Computed values

PBE gives spinel Fe₂MnO₄ a C33 of 197 GPa, a C44 of 65.7 GPa and a C66 of 65.7 GPa. In the lab, CeS (Fm-3m) shows an ordered moment of 0.57 μB (for Ce). r²SCAN+D3 predicts that CeS (cerium sulfide) (Fm3̄m) has a spin contribution to the Ce magnetic moment of 1.01 μB. As measured, LiTaO3 (R3c) has a volume of 10.56 Å³/atom (diffraction). PBEsol predicts that ferroelectric LiTaO3 (R3c) has an atomic volume of 10.5 Å^3/atom. Experiment gives HoPO4 (I41/amd) a Young's modulus of 170 GPa (polycrystal, 98% dense) and a Poisson's ratio of 0.299 (polycrystal, 98% dense). HSEsol gives xenotime HoPO₄ an aggregate shear modulus of 71.8 GPa, an E_iso of 188 GPa, a polycrystalline Poisson's ratio ν of 0.310, a C11 of 309 GPa, a C12 of 34.4 GPa and a C13 of 107 GPa. Experimentally, Cu3BiS3 (P212121) has a highest zone-centre phonon of 331 cm⁻¹ (film, Raman). AM05 predicts that wittichenite (Cu₃BiS₃) (remark: without LO-TO splitting) has a top zone-centre optical mode of 357 cm⁻¹. In experiments on YbTe (Fm-3m), the bulk modulus is 46 GPa (powder, high-pressure X-ray diffraction). HSE06 gives YbTe (ytterbium telluride) (Fm3̄m) an incompressibility of 38 GPa. Experimentally, Er2CdS4 (Fd-3m) has a = 11.1 Å (experimental value from ICSD). HSE06 predicts that Er₂CdS₄ (erbium cadmium sulfide) (Fd3̄m) has an a-axis length of 11.169 Å. In experiments on BiAgCs2Br6 (Fm-3m), the smallest direct gap is 2.5 eV (film, optical absorption). r²SCAN0 predicts that BiAgCs₂Br₆ double perovskite has a calculated lowest direct bandgap of 4.17 eV. Experiment gives Mn2ZnAs2 (P-3m1) a volume of 19.13 Å³/atom (diffraction). r²SCAN+rVV10 predicts that Mn₂ZnAs₂ (manganese zinc arsenide) (P3̄m1) has an atomic volume of 19.2 Å^3/atom. PBE gives K₄Nb₆O₁₇ (potassium niobium oxide) (Pna2₁) an E_form of -2.59 eV atom⁻¹. When TiSrO3 (Pm-3m) is measured, the C44 is 120.8 GPa (cubic perovskite, single crystal, 295 K, resonant ultrasound spectroscopy). PBEsol gives cubic TiSrO₃ (Pm3̄m) a C33 of 350 GPa, a C44 of 114 GPa and a C66 of 114 GPa. optB88-vdW predicts that Ba₃ThSe₇ (barium thorium selenide) (Imm2) has an atomic volume of 31.8 Å^3/atom.